{"formula": "potassium sulphide", "sg": "#38", "xc": "evGW0", "calculated bandgap energy [eV]": 4.5}
{"formula": "Cs16Ag7In8BrCl48", "sg": "#139", "xc": "HSEsol", "calculated bandgap energy [eV]": 2.4}
{"formula": "NaLi4Mg4Zn6Al5Te20", "sg": "I-4", "xc": "r2SCAN meta-GGA", "calculated bandgap energy [eV]": 2.4}
{"formula": "K3Sr5Ge4Ta4O24", "sg": "#166", "xc": "r2SCAN meta-GGA", "calculated bandgap energy [eV]": 0.0}
{"formula": "Na3LiMo6Se8", "sg": "#2", "xc": "r²SCANh", "calculated bandgap energy [eV]": 1.8}
{"formula": "KSrSc4Au6Ge6", "sg": "#143", "xc": "r2SCAN meta-GGA", "calculated bandgap energy [eV]": 0.0}
{"formula": "Li2Mg3BeIn2Te8", "sg": "C2", "xc": "r²SCAN+rVV10", "calculated bandgap energy [eV]": 2.2}
{"formula": "MgCdSe2", "sg": "#115", "xc": "r²SCAN+rVV10", "calculated bandgap energy [eV]": 2.0}
{"formula": "B1 rubidium fluoride", "xc": "DD-RSH-CAM with spin-orbit coupling", "calculated bandgap energy [eV]": 11.8, "expt.": "band gap 10.3 eV (rock salt, mostly low-temperature values)"}
{"formula": "MgBeS2", "sg": "#122", "xc": "HSE06 hybrid DFT", "calculated bandgap energy [eV]": 4.2}
{"formula": "NaAu(SO4)2", "sg": "P21/c", "xc": "HSE06 hybrid DFT", "calculated bandgap energy [eV]": 3.5}
{"formula": "TlCd3TiTa3O14", "sg": "#166", "xc": "DD-RSH-CAM with spin-orbit coupling", "calculated bandgap energy [eV]": 3.4}
{"formula": "FeGe16Si6O44(PO4)", "sg": "#1", "xc": "HSE06 hybrid DFT", "calculated bandgap energy [eV]": 4.8}
{"formula": "Mg2CdZn2Te5", "sg": "I-4m2", "xc": "DD-r²SCANH with spin-orbit coupling", "calculated bandgap energy [eV]": 2.5}
{"formula": "Lu2MnRhO6", "sg": "#2", "xc": "HSE06 hybrid DFT", "calculated bandgap energy [eV]": 2.4}
{"formula": "aluminum tantalate", "sg": "#65", "xc": "HSE06 hybrid DFT", "calculated bandgap energy [eV]": 3.5}
{"formula": "samarium tantalum oxynitride", "sg": "#19", "xc": "HSE06 hybrid DFT", "remark": "4f levels left out", "calculated bandgap energy [eV]": 2.4}
{"formula": "magnesium telluride", "sg": "#148", "xc": "HSE06 hybrid DFT", "calculated bandgap energy [eV]": 3.3, "expt.": "MgTe (phase not stated): band gap 3.5 eV (approximate value)"}
{"formula": "Ni13MnO14", "sg": "#2", "xc": "r²SCAN+U", "calculated bandgap energy [eV]": 2.6}
{"formula": "SrMg2Ga2N4", "sg": "P4/m", "xc": "HSE06 hybrid DFT", "calculated bandgap energy [eV]": 2.9}
{"formula": "Ca2Si", "sg": "Fm-3m", "xc": "DD-RSH-CAM", "calculated bandgap energy [eV]": 1.1, "expt.": "Ca2Si (Pnma): band gap 0.9 eV (298 K)"}
{"formula": "LiCa4B3N6", "sg": "#229", "xc": "HSE06 hybrid DFT", "calculated bandgap energy [eV]": 3.4}
{"formula": "LiAs3O8", "sg": "#15", "xc": "HSE06 hybrid DFT", "calculated bandgap energy [eV]": 3.3}
{"formula": "MgHfSe3", "sg": "#148", "xc": "HSE06 hybrid DFT", "calculated bandgap energy [eV]": 2.0}
{"formula": "InSbS4", "sg": "#10", "xc": "DD-r²SCANH with spin-orbit coupling", "calculated bandgap energy [eV]": 1.3}
{"formula": "Ba5Pa4O15", "sg": "#165", "xc": "HSE06 hybrid DFT", "calculated bandgap energy [eV]": 4.6}
{"formula": "CaY5Be4P8ON21", "sg": "#8", "xc": "HSE06 hybrid DFT", "calculated bandgap energy [eV]": 3.6}
{"formula": "rubidium germanium chloride", "sg": "#11", "xc": "HSE06 hybrid DFT", "calculated bandgap energy [eV]": 4.6, "expt.": "optical gap 3.9 eV (powder, UV-visible absorption edge)"}
{"formula": "lead(II) sulfide", "sg": "#130", "xc": "r²SCANh", "calculated bandgap energy [eV]": 1.9, "expt.": "PbS (NaCl type, Fm-3m): band gap 0.42 eV"}
{"formula": "ZnBeI4", "sg": "#62", "xc": "HSE06 hybrid DFT", "calculated bandgap energy [eV]": 3.6}
{"formula": "Pd4ZnIn3", "sg": "#123", "xc": "r2SCAN meta-GGA", "calculated bandgap energy [eV]": 0.0}
{"formula": "Mg3Nb2O8", "sg": "#64", "xc": "HSE06 hybrid DFT", "calculated bandgap energy [eV]": 6.1}